monoclinic Sn₂Ge₃Si₃ in Cm, #8, Ga atom occupying a Sn lattice site (Ga_Sn) (next to 2 Ge and 2 Si), 12.5% Ga by DFT (PBEsol) => lattice parameter along the a axis 15.20 Å, b 4.025 Å, unit-cell parameter c 7.092 Å, average distance from the dopant site to its 4 nearest neighbors 2.448 Å, ΔV/V (per-atom volumes) -1.386 %
In3Ga2P4As in R3m by DFT (PBE) => lattice parameter along the a axis 4.122 Å, unit-cell parameter c 50.53 Å, density 4.575 g/cm³, ⟨d_NN⟩ 2.472 Å, minimum nearest-neighbour distance 2.381 Å
LaRu3Si2 in P6/mmm, Zr substituting for La, 1 in 9 by DFT (PBEsol) => lattice parameter along the a axis 5.603 Å, unit-cell parameter c 3.565 Å, ΔV/V (per-atom volumes) -1.103 %
zinc-blende AlN by DFT (PBE) => lattice parameter along the a axis 4.406 Å, density 3.182 g/cm³, ⟨d_NN⟩ 1.908 Å, minimum nearest-neighbour distance 1.908 Å [lab value: a = 4.38 Å (zincblende); AlN (2H, P63mc): density 3.26 g/cm³]
NaCl-type NaH, Mg atom occupying a Na lattice site (Mg_Na), 1 in 16 by r2SCAN meta-GGA => lattice parameter along the a axis 4.786 Å, average distance from the dopant site to its 6 nearest neighbors 2.091 Å, ΔV/V (per-atom volumes) 0.012 %
Pt2GeSi in P21/m by DFT (PBEsol) => lattice parameter along the a axis 5.651 Å, b 3.650 Å, unit-cell parameter c 6.032 Å
ZrTiGe2Si2 in C2 by DFT (PBEsol) => lattice parameter along the a axis 5.020 Å, b 8.565 Å, unit-cell parameter c 5.081 Å, density 5.951 g/cm³, ⟨d_NN⟩ 2.629 Å, β angle of the conventional unit cell 119.5 °
tetragonal MnCo₄Ni₃ in P4̄m2, #115, Fe atom occupying a Co lattice site (Fe_Co) (site 3 of 3), 25% Fe by DFT (PBEsol) => lattice parameter along the a axis 3.510 Å, unit-cell parameter c 6.915 Å, average distance from the dopant site to its 12 nearest neighbors 2.457 Å, ΔV/V (per-atom volumes) 0.422 %
beta-Sn₃N₄ in P6₃/m, #176, Ga atom occupying a Sn lattice site (Ga_Sn), 1 in 12 by r2SCAN meta-GGA => lattice parameter along the a axis 8.819 Å, unit-cell parameter c 3.412 Å, average distance from the dopant site to its 4 nearest neighbors 1.940 Å, ΔV/V (per-atom volumes) -1.456 %
InGaSb2 in P3m1 by DFT (PBE) => lattice parameter along the a axis 4.533 Å, unit-cell parameter c 7.476 Å, density 5.343 g/cm³, ⟨d_NN⟩ 2.745 Å, minimum nearest-neighbour distance 2.704 Å
tetragonal HfZr₂TiN₄ in P4/mmm, #123, W atom occupying a Zr lattice site (W_Zr), 12.5% W by r2SCAN meta-GGA => lattice parameter along the a axis 4.481 Å, unit-cell parameter c 4.480 Å, average distance from the dopant site to its 6 nearest neighbors 2.230 Å, ΔV/V (per-atom volumes) -1.267 %
orthorhombic Ti₃MoSi₃Ge in Pmm2, #25, Ga atom occupying a Si lattice site (Ga_Si) (site 3 of 3), under -2.4% of biaxial strain in the (001) plane (on the ordered crystal's own axes), 16.7% Ga by DFT (PBEsol) => lattice parameter along the a axis 3.415 Å, b 4.316 Å, unit-cell parameter c 7.802 Å, average distance from the dopant site to its 12 nearest neighbors 2.754 Å, ΔV/V (per-atom volumes) 1.002 %
monoclinic HfZrSi₂ in P2₁/m, #11 by DFT (PBE) => lattice parameter along the a axis 5.285 Å, b 3.799 Å, unit-cell parameter c 6.957 Å, density 7.750 g/cm³, ⟨d_NN⟩ 2.601 Å, β angle of the conventional unit cell 90.17 °
LaYO3 in P3m1, under -1.2% of biaxial strain in the (0001) plane by DFT (PBE) => lattice parameter along the a axis 3.766 Å, unit-cell parameter c 6.128 Å
monoclinic GeSi₂N₄ in Cc, #9 by DFT (PBE) => lattice parameter along the a axis 6.577 Å, b 9.393 Å, unit-cell parameter c 5.721 Å
orthorhombic MgGeN₂ by DFT-LDA => lattice parameter along the a axis 5.460 Å, b 6.565 Å, unit-cell parameter c 5.135 Å, density 4.509 g/cm³, ⟨d_NN⟩ 1.899 Å, minimum nearest-neighbour distance 1.842 Å [lab value: a = 5.494, b = 6.611, c = 5.166 Å (wurtzite-derived orthorhombic, powder, on the paper's own axes), density 4.41 g/cm³ (X-ray density, X-ray powder diffraction)]
cubic Ac₂ZnPb in Fm3̄m, #225, La atom occupying an Ac lattice site (La_Ac), 1 in 16 by r2SCAN meta-GGA => lattice parameter along the a axis 8.087 Å, average distance from the dopant site to its 8 nearest neighbors 3.462 Å, ΔV/V (per-atom volumes) -0.695 %
InP by DFT (PBEsol) => lattice parameter along the a axis 5.874 Å, density 4.779 g/cm³, ⟨d_NN⟩ 2.543 Å, minimum nearest-neighbour distance 2.543 Å [lab value: a = 5.86 Å (cubic), density 4.78 g/cm³ (zincblende)]
tetragonal Mn₂IrAu in P4/mmm, #123 by DFT (PBEsol) (remark: not the ground state) => lattice parameter along the a axis 2.797 Å, unit-cell parameter c 7.318 Å, density 14.48 g/cm³, ⟨d_NN⟩ 2.651 Å, minimum nearest-neighbour distance 2.607 Å
cubic Zr₄Ru₂N in Fd3̄m, #227 by r2SCAN meta-GGA => lattice parameter along the a axis 12.37 Å [lab value: a = 12.3 Å (powder, X-ray diffraction)]
NiCoSi4 in R-3m by DFT (PBE) => lattice parameter along the a axis 3.803 Å, unit-cell parameter c 18.67 Å, density 4.899 g/cm³, ⟨d_NN⟩ 2.311 Å, minimum nearest-neighbour distance 2.295 Å
MgO by DFT (PBE) => lattice parameter along the a axis 4.256 Å [lab value: a = 4.213 Å (bulk)]
TiZrN2 in R-3m by DFT (PBE) => lattice parameter along the a axis 3.140 Å, unit-cell parameter c 15.30 Å
TaMoS2Se2 in P-6m2 by PBE+D3(BJ) => lattice parameter along the a axis 3.290 Å, unit-cell parameter c 12.30 Å